| Compound | Symmetry | System | Functional | Remark | Result | experiment |
|---|---|---|---|---|---|---|
| GaB3N4 | No. 215 | - | r2SCAN | - | volume 7.2 Å³ per atom | - |
| Cu5Ga | Cmmm | +2% biaxial strain in the (001) plane | HSE06 | - | calculated band gap 0.00 eV | - |
| Ge2Si | Fm-3m | - | PBEsol | - | lowest optical phonon at the zone centre (negative if imaginary) 138.3 cm⁻¹ | - |
| Ni2PbO4 | Fd-3m | - | HSE06 | - | net magnetic moment 0.57 μB per atom | - |
| K2InBr5 | No. 5 | - | HSE06 | - | calculated smallest direct gap 4.033 eV | - |
| cristobalite-type aluminium orthophosphate | No. 82 | +1.5% [100] uniaxial strain | HSE06 | doubtful: two programs disagree under PBEsol | mean distance to the nearest neighbour 1.554 Å; shortest distance from P to its first shell of neighbours 1.518 Å; longest distance from P to its first shell of neighbours 1.519 Å | - |
| Cu2HfSe3 | No. 12 | - | PET-OMat-S (machine-learned potential) | - | formation energy -0.73 eV per atom | - |
| Ba2SiS2Se2 | No. 11 | - | LDA | doubtful: it includes the strain energy of another functional's geometry | formation energy -1.62 eV per atom | - |
| Hf2H4SeS3 | No. 8 | - | rVV10 | doubtful | mean electron effective mass 0.59 electron masses | - |
| Mg3Zn3S2Se2Te2 | No. 5 | - | MACE-MPA-0 (machine-learned potential) | - | bulk modulus 47 GPa | - |
| ZrGe2O6 | No. 162 | [11-20]–[0001] shear strain: +4.5% | r2SCAN | - | mean distance to the nearest neighbour 1.901 Å; shortest distance from Zr to its first shell of neighbours 2.076 Å; longest distance from Zr to its first shell of neighbours 2.155 Å | - |
| Zr4AlN3 | No. 221 | - | HSE06 | - | density of states within about 0.2 eV of the Fermi level 0.247 states/eV per atom; shear modulus (Hill average) 108.8 GPa; Young's modulus (Hill average) 273.3 GPa; elastic constant C11 378.7 GPa; elastic constant C12 90.89 GPa; elastic constant C44 90.06 GPa | - |
| ZnSe (zinc monoselenide) | No. 136 | - | AM05 | - | volume 23.8 Å³ per atom | ZnSe (F-43m): volume = 22.76 Å³/atom (diffraction) |
| WAs2 (tungsten diarsenide) | No. 187 | - | r2SCAN | - | lowest optical phonon at the zone centre (negative if imaginary) 185.1 cm⁻¹ | - |
| Ba2LaNbO6 | No. 148 | -0.8% equibiaxial strain in (0001) | HSE06+BSE | doubtful | binding energy of the lowest direct exciton 0.672 eV; energy of the lowest bright exciton 4.305 eV; refractive index at 589 nm with excitons 2.234 | - |
| MnPt5Fe2 | No. 139 | - | r2SCAN | not the ground state | density 16.25 g/cm³; mean distance to the nearest neighbour 2.731 Å; lattice constant a 5.531 Å; lattice constant c 7.629 Å; mean distance from the Mn site to its 12 nearest neighbours 2.743 Å | - |
| MoSi2C3 | No. 119 | - | MS1 | - | volume 11.3 Å³ per atom | - |
| Fe2CoMn2Ni | P4mm | on the lattice of Fe2CoPt2Ni | MACE-MPA-0 (machine-learned potential) | without LO-TO splitting | highest zone-center phonon frequency 185 cm⁻¹ | - |
| beta-magnesium silver antimonide | - | - | SCAN | - | density of states within about 0.2 eV of the Fermi level 0.116 states/eV per atom | - |
| Sn2Ge2STeSe2 | Pm | - | LDA | - | formation energy -0.26 eV per atom | - |
| Cr6AlGe | Pm-3 | - | r2SCAN | doubtful: the reference from which the result counts may be unsound | formation energy 0.10 eV per atom | - |
| B5N3AsP | No. 38 | - | r2SCAN | - | volume 10.4 Å³ per atom | - |
| Rh4Bi4Se3S | No. 146 | ε = +1.6% along [11-20], all other strain components zero | PBEsol | without LO-TO splitting | highest zone-center phonon frequency 283 cm⁻¹ | - |
| Rh2In3 | No. 164 | - | PET-OMat-S (machine-learned potential) | - | formation energy -0.36 eV per atom | - |
| MgTl2SiTe4 | No. 121 | - | TASK | - | hole mass (harmonic mean over directions) 0.627 m_e | - |
| Sr4Pt | No. 10 | - | MS-B86bl | - | density of states within about 0.4 eV of the Fermi level 0.797 states/eV per atom | - |
| Sr2CoO2Cl2 | No. 139 | - | SevenNet-l3i5 (machine-learned potential) | - | volume 18.4 Å³ per atom | - |
| AuFe2Zn | P4/mmm | - | HSE06 | - | volume 14.5 Å³ per atom | - |
| RbKCaH4 | No. 107 | - | PBEsol+D3(BJ) | - | static dielectric constant 11.1 | - |
| Ag3Al5 | No. 38 | - | MACE-MPA-0 (machine-learned potential) | - | bulk modulus 79 GPa | - |
| KNaLiVS4 | No. 82 | - | PBEsol | - | lowest optical phonon at the zone centre (negative if imaginary) 73.72 cm⁻¹; mean electronic relative permittivity 5.098; long-wavelength refractive index (mean over directions) 2.258 | - |
| ZrScInAl | No. 139 | - | PBEsol | - | formation energy -0.44 eV per atom | - |